Computed values

According to r²SCAN, tetragonal Ce1 Mg1 Sn1 [I4/mmm] (+3% biaxial strain in (100), no Poisson relaxation) has a magnetic moment per atom of 0.39 Bohr magnetons per atom.

According to mBEEF, cubic Ni1 Pd2 Zn1 [Fm-3m] (same cell size and shape as NiAu2Zn) has a magnetic moment per atom of 0.24 Bohr magnetons per atom.

At the r²SCAN level, D019 WCo3 (biaxially strained by -3% in the (10-10) plane) shows a magnetic moment per atom of 0.32 Bohr magnetons per atom.

According to HSE03, tetragonal Cu2 Mg1 Ti1 [P4/mmm] has a magnetic moment per atom of 0.22 Bohr magnetons per atom.

At the PBEsol level, L12 VNi3 [Pm-3m] shows a magnetic moment per atom of 0.26 Bohr magnetons per atom.

At the HSE06 level, tetragonal Al5 Co1 Ta1 Ti1 [P4/mmm] (same cell size and shape as TiTaNbAl5) shows a magnetic moment per atom of 0.55 Bohr magnetons per atom.

At the LDA level, tetragonal Cu2 Ti1 Y1 [P4/mmm] shows a magnetic moment per atom of 0.00 Bohr magnetons per atom.

According to PBEsol, tetragonal Al2 Fe1 Ir2 Pd1 Ti2 [P-4m2] has a magnetic moment per atom of 0.07 Bohr magnetons per atom.

At the vdW-DF-cx level, monoclinic Au3 Cu1 Ni6 Zn2 [C2/m] shows a magnetic moment per atom of 0.06 Bohr magnetons per atom.

According to OFR2, tetragonal Co2 Fe1 N1 Pd1 [P4/mmm] (sheared by +3.38% between the [110] and [001] axes) has a magnetic moment per atom of 1.24 Bohr magnetons per atom.

According to HSE06, rhombohedral Ba2 Mn2 O8 Sr1 [R-3m] (biaxially strained by +1.5% in the (0001) plane) has a magnetic moment per atom of 0.31 Bohr magnetons per atom.

According to PBEsol, orthorhombic Ag4 Ti1 Y1 [Cmmm] (same cell size and shape as YScAg4) has a magnetic moment per atom of 0.13 Bohr magnetons per atom.

According to r²SCAN, tetragonal Co2 Ga3 Mn1 [P4/mmm] (-3.6% biaxial strain in (110), no Poisson relaxation) has a magnetic moment per atom of 0.42 Bohr magnetons per atom.

At the MS1 level, cubic Al2 Fe1 Mn1 [Fm-3m] shows a magnetic moment per atom of 1.38 Bohr magnetons per atom. In experiments on Al2 Fe1 Mn1 (alloy, Pm-3m), the saturation moment per atom is 0.4725 μB (5 K, vibrating sample magnetometry).

At the LDA level, monoclinic Co1 Ta5 [P2/m] shows a magnetic moment per atom of 0.08 Bohr magnetons per atom.

According to r²SCAN+rVV10, hexagonal Mn3Ge [P63/mmc] has a magnetic moment per atom of 2.60 Bohr magnetons per atom. In the lab, Mn3Ge (D0_22, I4/mmm) shows a saturation moment per atom of 0.23 μB (298 K, composition Mn3.4Ge).

At the HSE06 level, La2NiPdMn2Ge4 [C222] shows a magnetic moment per atom of 0.88 Bohr magnetons per atom.

At the MN15-L level, infinite-layer LaNiO2 (-3% biaxial strain in (100), no Poisson relaxation) shows a magnetic moment per atom of 0.15 Bohr magnetons per atom.

At the PBEsol level, CuAgCoBr4 [I-4] (-1.5% uniaxial strain along [110]) shows a magnetic moment per atom of 0.43 Bohr magnetons per atom.

At the r²SCAN level, NiCo3 [Pm-3m] shows a magnetic moment per atom of 1.56 Bohr magnetons per atom.

According to PBEsol, orthorhombic B2 Fe1 Pt3 [Fmm2] (same cell size and shape as FeNi3B2) has a magnetic moment per atom of 0.06 Bohr magnetons per atom.

According to r²SCAN, tetragonal Ba2 Mn1 O2 P2 Zn2 [I4/mmm] has a magnetic moment per atom of 0.54 Bohr magnetons per atom.

According to HSE06, cubic Co1 Mn3 [Pm-3m] (same cell size and shape as Mn3Ir) has a magnetic moment per atom of 3.63 Bohr magnetons per atom.

At the r²SCAN level, rhombohedral Cr1 Cu3 Se3 Te1 [R3m] shows a magnetic moment per atom of 0.13 Bohr magnetons per atom.